DFT results

HSE06+D3 gives a free-standing 2D crystal of CaMgSbI (No. 166) (2 layers) a computed smallest direct gap of 2.733 eV and a hole mass (harmonic mean over directions) of 0.299 m_e.
HSE06 predicts that Tl₂PtCl₆ (111) (No. 225) (22.4 Å film) has a computed smallest direct gap of 3.046 eV.
HSE06 gives Pb₄SSe₃ (No. 11) a computed smallest direct gap of 0.788 eV.
HISS gives CaBi₂O₆ (No. 162) a computed smallest direct gap of 3.870 eV.
HSE06 predicts that CdS (Pmmn) has a computed smallest direct gap of 2.169 eV. When CdS (wurtzite, P63mc) is measured, the band gap is 2.5 eV (bulk).
HISS+SOC gives Ba₄TeI₄ (110) (No. 12) (9.2 Å film) a computed smallest direct gap of 0.232 eV.
r²SCAN predicts that Pb₅Se₃Te₂ (010) (No. 71) (9.4 Å film) has a computed smallest direct gap of 0.901 eV.
LDA gives a thin (100)-oriented layer of K₂NaScF₆ (about 12 Å thick, with Br for the outermost F) a computed smallest direct gap of 3.638 eV.
PBEsol gives Pb₄SnSSe₄ (112̄0) (No. 160) (6.4 Å film) a computed smallest direct gap of 0.514 eV.
MS-PBEl gives In₃GaP₄ (100) (No. 121) (11.5 Å film) a computed smallest direct gap of 1.538 eV. In experiments on In0.75Ga0.25P (P63mc), the band gap is 1.6 eV (nanostructure, 10 K, photoluminescence assigned to band-to-band emission).
HSE12+SOC gives Al₂AsBi (110) (No. 122) (8.5 Å film) a computed smallest direct gap of 1.631 eV.
GW (G0W0 from r2SCAN) predicts that the (010) surface of LiSrAs (Pnma) (6.7 Å film) has a computed smallest direct gap of 2.213 eV.
HSE06 predicts that Ba₃RuN₃ (0001) (No. 176) (10.9 Å film) (remark: doubtful: the gap is so narrow that the bands may be crossed or inverted) has a computed smallest direct gap of 0.086 eV.
WC predicts that the (100) surface of Bi2Se3 (P21/m) (14.4 Å film) has a computed smallest direct gap of 1.119 eV. Experimentally, bulk Bi2Se3 (quintuple-layer structure, R-3m) has a band gap of 0.3 eV (ARPES).
LDA gives InGaF₆ (112̄0) (No. 148) (10.3 Å film) a computed smallest direct gap of 3.119 eV.
HSE12s predicts that the (11-20) surface of Li2TiN2 (P-3m1) (7.6 Å film) has a computed smallest direct gap of 2.245 eV.
HISS gives a free-standing 2D crystal of Pd₂SeS₃ (No. 7) (3 layers) a computed smallest direct gap of 2.185 eV.
HISS+SOC predicts that a sheet of In3GaSe4 (Cm) (1 layer) has a computed smallest direct gap of 2.694 eV.
HSE06 predicts that MgHg₂Se₃ (100) (No. 44) (10.8 Å film) has a computed smallest direct gap of 1.748 eV.
vdW-DF2 predicts that Cs₂TlVSe₄ (100) (No. 121) (12.7 Å film) has a computed smallest direct gap of 1.321 eV.
HSE06 predicts that KNaPH (No. 156) has a computed smallest direct gap of 2.151 eV and a hole mass (harmonic mean over directions) of 0.976 m_e.
WC predicts that Cs2Al2P2S (C2/m) has a computed smallest direct gap of 2.013 eV.
HSE06 predicts that NaIBr₃ (No. 2) has a computed smallest direct gap of 2.624 eV.
r2SCAN+SOC predicts that HgZn₂O₃ (010) (No. 43) (5.1 Å film) has a computed smallest direct gap of 2.030 eV.